Computed values

| crystal | symmetry | system | observed | theory | volume [Å³ per atom] |
|---|---|---|---|---|---|
| tetragonal In3Zr | I4/mmm | +1.2% equibiaxial strain in (001) | - | r2SCAN+D3(BJ)-ATM | 22.5 |
| monoclinic antimony sulfobromide (SbSBr) | C2/m | P = 8 GPa | SbSBr (Pnma) at ambient pressure: volume = 26.75 Å³/atom (diffraction) | r2SCAN+D3(BJ) | 22.5 |